delta-CsSnI3 | DFT-PBEsol | unit-cell parameter a 10.375 Å | unit-cell parameter b 4.685 Å | c lattice constant 17.557 Å [measured: a = 10.35, b = 4.763, c = 17.684 Å (300 K, diffraction, on the paper's own axes)]
A15 Nb3Au | revPBE | unit-cell parameter a 5.258 Å [measured: a = 5.208 Å (diffraction)]
BaZnF4 (space group Cmc21) | r²SCANh | unit-cell parameter a 4.201 Å | unit-cell parameter b 14.481 Å | c lattice constant 5.815 Å [measured: a = 4.184, b = 14.496, c = 5.825 Å (113 K, diffraction, on the paper's own axes)]
monoclinic LaPO4 | revPBE | unit-cell parameter a 6.574 Å | unit-cell parameter b 7.227 Å | c lattice constant 8.399 Å | unit cell parameter beta 125.46 deg [measured: a = 6.839, b = 7.075, c = 6.508 Å (monazite, P21/n setting, powder XRD, on the paper's own axes)]
α-SnS | DFT-r2SCAN | unit-cell parameter a 11.335 Å | unit-cell parameter b 3.954 Å | c lattice constant 4.557 Å [measured: a = 11.32, b = 4.05, c = 4.242 Å (diffraction, on the paper's own axes)]
Ruddlesden-Popper Ba3Zr2S7 (space group P42/mnm) | vdW-DF2 | unit-cell parameter a 7.276 Å | c lattice constant 25.943 Å [measured: a = 7.056, c = 25.371 Å (153 K, diffraction)]
Tl2Cu2SnS4 (space group Ibam) | r²SCANh | unit-cell parameter a 5.317 Å | unit-cell parameter b 11.456 Å | c lattice constant 13.603 Å [measured: a = 5.379, b = 11.268, c = 13.413 Å (175 K, diffraction, on the paper's own axes)]
Cu2MnAl Heusler alloy (space group Fm-3m) | BLYP | unit-cell parameter a 6.016 Å [measured: a = 5.912 Å (cubic)]